{"formula": "chalcopyrite magnesium silicon phosphide", "xc": "DD-r2SCANH", "computed band gap [eV]": 2.23, "measured": "band gap = 2.34 eV (chalcopyrite, UV-vis-NIR transmittance)"}
{"formula": "orthorhombic BaPb₂S₃", "sg": "Immm, No. 71", "xc": "HSE06 with spin-orbit coupling", "computed band gap [eV]": 1.48}
{"formula": "orthorhombic CO₄Si₃", "sg": "Cmcm, No. 63", "xc": "DD-RSH-CAM", "computed band gap [eV]": 9.27}
{"formula": "thortveitite-type yttrium disilicate", "xc": "DD-RSH-CAM with spin-orbit coupling", "computed band gap [eV]": 8.63}
{"formula": "Sc5GaN5", "sg": "P4/mmm", "xc": "DFT-r2SCAN", "computed band gap [eV]": 0.00}
{"formula": "triclinic HfLa₈O₂₄Sc₇", "sg": "P1̄, No. 2", "xc": "DFT-r2SCAN", "computed band gap [eV]": 0.00}
{"formula": "tetragonal Cu₂HgO₄", "sg": "I4₁/a, No. 88", "xc": "r2SCAN+U+rVV10", "computed band gap [eV]": 0.45}
{"formula": "monoclinic AlCaGeN₃", "sg": "Cc, No. 9", "xc": "DFT-HSE06", "computed band gap [eV]": 4.68}